We ran PBE on rock-salt YAs [Fm-3m] (external pressure of 3 GPa) and found that its V/N is 23.8 A^3/atom. When YAs (Fm-3m) at ambient pressure is measured, the volume is 24.21 Å³/atom (diffraction).

We ran PBEsol on ordered CdSe0.5Te0.5 [R3m] and found that its V/N is 31.1 A^3/atom.

When Hf1 Se8 Ti2 Zr1 [Pmm2] is calculated with PBE+D3(BJ), the V/N is 24.0 A^3/atom.

When Al1 Ga1 N4 Sc2 [C2/m] is calculated with PET-OMat-S (machine-learned potential), the V/N is 10.3 A^3/atom.

We ran PBEsol on SiO2 [P6222] (+0.75% uniaxial strain along [1-100]) and found that its V/N is 13.9 A^3/atom. When unstrained SiO2 (P6222) is measured, the volume is 13.23 Å³/atom (diffraction).

When Co4 Hf3 Ni2 Si6 [F222] (ε_biax = +1% in the (001) plane) is calculated with SevenNet-0 (machine-learned potential), the V/N is 13.6 A^3/atom.

When C1 Ge1 Si4 Sn2 [Cm] (ε_biax = -0.75% in the (001) plane) is calculated with LDA, the V/N is 19.8 A^3/atom.

We ran LDA on bcc Ru and found that its V/N is 13.5 A^3/atom. When Ru (P63/mmc) is measured, the volume is 13.55 Å³/atom (diffraction).

When HgZnO2 [P3m1] is calculated with PBEsol, the V/N is 14.3 A^3/atom.

We ran GFN1-xTB (tight binding) on wurtzite InN [P63mc] (-0.5% uniaxial strain along [0001]) and found that its V/N is 17.4 A^3/atom. In the lab, unstrained InN (P63mc) shows a volume of 15.39 Å³/atom (diffraction).

We ran PBE+D3(BJ) on As1 I1 Mg2 [R3m] and found that its V/N is 30.6 A^3/atom.

We ran LAK on C2 Ni1 Y1 [Amm2] and found that its V/N is 12.5 A^3/atom.

When Cl1 Ni3 P1 Y2 [R3m] is calculated with MACE-MPA-0 (machine-learned potential) (remark: doubtful: it relaxed to a cell whose proportions differ from the given one's by over 8%), the V/N is 17.9 A^3/atom.

We ran PBE+D3(BJ) on In4 S1 Se1 Te2 [P3m1] (uniaxial strain ∥ [11-20]: +1%) and found that its V/N is 31.2 A^3/atom.

When ZrMoCN [P-3m1] (+1.5% biaxial strain in the (0001) plane) is calculated with PBEsol, the V/N is 11.5 A^3/atom.

When SnC [P3m1] is calculated with MACE-MPA-0 (machine-learned potential), the V/N is 16.2 A^3/atom.